At the r2SCAN level, SnAu2SbBi2 (space group Cm) (at 2 GPa) shows a theoretical band gap of 0.00 eV.
At the revTPSS level, AlMg2 (space group P2_1/m, #11) shows a V/N of 20.5 Å3/atom.
Experiment gives unstrained CdP2 (P43212) a band gap of 2.02 eV (single crystal, 293 K). At the PBEsol level, cadmium diphosphide (CdP2) (space group Pna2_1, #33) ((100) biaxial strain, ε = +1%) shows a theoretical minimum vertical band gap of 1.557 eV.
At the r2SCAN level, HfMnO4 (space group P21/c) shows an orientationally averaged effective hole mass (harmonic average) of 2.242 mₑ and a largest local spin magnetic moment μ_spin of 2.796 Bohr magnetons.
At the PET-OMat-S (machine-learned potential) level, Ga2La (space group P6/mmm, #191) shows a wavenumber of the lowest-lying optical phonon at the Brillouin zone centre (negative if imaginary) of 49.22 cm^-1.
At the HSE06+D3(BJ) level, Al2Cd2S2Se3 (space group P-3m1, #164) (remark: doubtful) shows a CBM effective mass of 0.31 mₑ.
According to B3LYP, NaBe4P3 (space group R-3m) has a theoretical band gap of 2.13 eV.
According to r2SCAN, ZnAu6 (space group R-3, #148) (5 GPa) has a V/N of 16.7 Å3/atom.